Task: estimate the r²SCAN result for LaRuP (space group P4/nmm, tetragonal).
Answer: volume 22 Å³/atom

Q: What does r²SCAN give for Ta3RuC3 (space group P4/mmm)?
A: The volume is 12 Å³/atom.

Task: estimate the r²SCAN result for strontium tetraborate (space group Cm, monoclinic).
Answer: volume 9 Å³/atom
As measured, SrB4O7 (Pmn21) has a volume of 8.37 Å³/atom (diffraction).

Q: What does PBE give for palladium(II) chloride (space group Pnnm, orthorhombic)?
A: The volume is 32 Å³/atom.

Q: What does r²SCAN give for La3AgCd3Sn2 (space group P-62m, hexagonal)?
A: The volume is 27 Å³/atom.

Q: What does r2SCAN+U give for K2MnCl5 (space group P4/mmm, tetragonal)?
A: The volume is 29 Å³/atom.

Q: What does r²SCAN give for NH4NiF3 (space group I4/mcm, tetragonal)?
A: The volume is 7 Å³/atom.

Task: estimate the HSE06 result for Mg2ZnN2 (space group P3m1, trigonal).
Answer: volume 11 Å³/atom

Task: estimate the PBE result for U2Rh2Sn (space group P4/mbm, tetragonal).
Answer: volume 21 Å³/atom

Task: estimate the r²SCAN result for ZrFe2Si2 (space group I4/mmm, tetragonal) (no spin).
Answer: volume 14 Å³/atom

Task: estimate the r²SCAN result for MgZrF6 (space group Fm-3m).
Answer: volume 16 Å³/atom

Task: estimate the r²SCAN result for Li5CuO4 (space group P-1).
Answer: volume 9 Å³/atom

Q: What does PBE give for Heusler Fe2TiAl?
A: The volume is 12 Å³/atom.

Task: estimate the r²SCAN result for ScHf2Nb2N4 (space group R-3m, rhombohedral).
Answer: volume 12 Å³/atom

Q: What does r²SCAN give for ScNb7O12 (space group R3, rhombohedral)?
A: The volume is 14 Å³/atom.

Task: estimate the r2SCANh result for Rb2HgGeO4 (space group I-4, tetragonal).
Answer: volume 18 Å³/atom